Computed values

HSE06 run on IrMn in No. 123, +2.4% shear, axes [110] and [001] finished: calculated band gap = 0.00 eV
HSE06 run on AuHg4 in I4/mmm, on the lattice of AuAg4 finished: calculated band gap = 0.00 eV
HSE03 run on TmMn2Ge2 in No. 139 finished: calculated band gap = 0.00 eV
HSE06 run on Sc2TeS in No. 123 finished: calculated band gap = 0.00 eV
MGGAC run on MgNa2SnS4 in I-4, on the lattice of MgNa2SnSe4 finished: calculated band gap = 3.36 eV
optPBE-vdW run on Pt2PdTeSe5 in No. 8 finished: calculated band gap = 0.00 eV
HSE06 run on iron diindium tetrasulfide (FeIn2S4) in No. 82, ε_biax = -1.5% in the (110) plane, all other strains zero finished: calculated band gap = 2.56 eV; vs experiment: unstrained FeIn2S4 (alloy, Fd-3m): band gap 1.38 eV (300 K, optical transmission)
PBEsol+D3(BJ) run on InGa2Al3N6 in No. 156, under biaxial strain of -2.25% in the (0001) plane finished: calculated band gap = 0.99 eV
HSE06 run on La4Ni6Au2SiGe7 in No. 121 finished: calculated band gap = 0.00 eV
HSE06 run on Y3Ag2Al7 in R-3m finished: calculated band gap = 0.00 eV
HSE06 run on LiAgAlInS4 in I-4 finished: calculated band gap = 3.01 eV
GW (G0W0@r2SCAN) run on AlPS2Se2 in No. 1 finished: calculated band gap = 2.95 eV
RS-DDH run on PbZnS2O8 in No. 147, with the lattice vectors of BaZnS2O8 finished: calculated band gap = 7.31 eV
PBEsol run on CuTlSe2 in P-4m2 finished: calculated band gap = 0.00 eV
optB86b-vdW run on NpGa3 in P4/mmm (remark: not the ground state) finished: calculated band gap = 0.00 eV
PBEsol run on Cd2BeS2Se in No. 44 finished: calculated band gap = 1.54 eV
TPSSh run on MgZn3STe3 in No. 38, uniaxial strain ε = -1% along [100] finished: calculated band gap = 1.25 eV
LDA+U+SOC run on Pb2Nd2ZnW2O12 in No. 148 finished: calculated band gap = 2.44 eV
HSE06 run on Cu4AgAl5 in No. 123, uniaxial strain ε = -1.2% along [110] finished: calculated band gap = 0.00 eV
HSE03 run on 9R perovskite barium metasilicate, under biaxial strain of +1.5% in the (0001) plane finished: calculated band gap = 4.70 eV
r2SCAN run on MgCdTe2 in Amm2, +1% uniaxial strain along [010] finished: calculated band gap = 1.84 eV
r2SCAN run on CaMnAlIn2 in P4/mmm (remark: not the ground state; doubtful) finished: calculated band gap = 0.00 eV
PBEsol run on Zr2NiSi2 in No. 71 finished: calculated band gap = 0.00 eV
r2SCAN run on TaNbO5 in Pm, +0.8% biaxial strain in the (001) plane finished: calculated band gap = 1.99 eV
LDA run on VRuFe2 in No. 123 finished: calculated band gap = 0.00 eV
PBEsol+D3(BJ) run on C18H8N4Te2 in No. 12, under 1 GPa finished: calculated band gap = 0.00 eV
HSE06 run on CoNiGeSi3 in No. 160 finished: calculated band gap = 0.00 eV
PBEsol+SOC run on Co3CuInSb in No. 156 finished: calculated band gap = 0.00 eV
DD-r2SCANH run on C7H5NO5 in P-1, +1.6% biaxial strain in the (100) plane, other dimensions held finished: calculated band gap = 5.28 eV
evGW0@r2SCAN run on Sc2In2P3F3 in No. 5, uniaxial strain ε = -1.5% along [010] finished: calculated band gap = 1.44 eV
r2SCAN0 run on CuAgC4N6 in No. 38, under biaxial strain of +2% in the (001) plane finished: calculated band gap = 4.56 eV
BEEF-vdW run on Ag3HfRh8 in No. 156 finished: calculated band gap = 0.00 eV